DFT results

PET-MAD-S 1.6 (machine-learned potential) predicts that TlKCl4 (I41/a) (ε_biax = +4.5% in the (100) plane) has an atomic volume of 32 Å³ per atom. In experiments on unstrained TlKCl4 (I41/a), the volume is 30.33 Å³/atom (diffraction).
MACE-MPA-0 (machine-learned potential) gives fcc Ni (-0.75% [111] uniaxial strain) an atomic volume of 11 Å³ per atom. Measurements on unstrained Ni (Fm-3m) find a volume of 10.94 Å³/atom (diffraction).
r²SCAN+D3(BJ) gives C8H16N2O8S2 (P-1) (at 6 GPa) an atomic volume of 8 Å³ per atom. In experiments on C8H16N2O8S2 (P-1) at ambient pressure, the volume is 9.32 Å³/atom (295 K, diffraction).
HSE06+D3(BJ) predicts that C18H10Br2N2O4 (P21/c) (under 1 GPa) has an atomic volume of 11 Å³ per atom. Experiment gives C18H10Br2N2O4 (P21/c) at ambient pressure a volume of 11.17 Å³/atom (298 K, diffraction).
MACE-MPA-0 (machine-learned potential) predicts that Zn3HgS2Te2 (R3m) has an atomic volume of 26 Å³ per atom.
GGA-PBEsol predicts that Cu2Pd3 (R-3m) has an atomic volume of 13 Å³ per atom.
SevenNet-0 (machine-learned potential) predicts that NiTi2ScO6 (R3) has an atomic volume of 11 Å³ per atom.
rev-vdW-DF2 gives FePSe4 (C2/m) an atomic volume of 20 Å³ per atom.
PET-MAD-S 1.6 (machine-learned potential) gives ordered Zr0.25Ti0.75O2 (Pm) an atomic volume of 12 Å³ per atom.
SG4 predicts that CuAu (Pm-3m) (ε_biax = +2.4% in the (001) plane) has an atomic volume of 14 Å³ per atom. Experimentally, unstrained CuAu (P4/mmm) has a volume of 14.39 Å³/atom (diffraction).
r²SCAN predicts that Tl2RuCl2Br4 (C2/m) (-0.75% biaxial strain in the (010) plane) has an atomic volume of 29 Å³ per atom.
PET-MAD-S 1.6 (machine-learned potential) predicts that SnHgPb2Se2S2 (Pm) has an atomic volume of 27 Å³ per atom.
r²SCAN gives sinoite (Si2N2O) an atomic volume of 12 Å³ per atom. In experiments on it, the volume is 11.82 Å³/atom (diffraction).
HSE predicts that Cu3CS4 (I-42m) (+0.5% [001] uniaxial strain) has an atomic volume of 16 Å³ per atom.
PET-OMat-S (machine-learned potential) predicts that ZnRu3Si2 (P4/mmm) (under 9 GPa) has an atomic volume of 13 Å³ per atom.
r²SCAN+D3(BJ) predicts that SbGaSeTe2 (R3m) has an atomic volume of 28 Å³ per atom.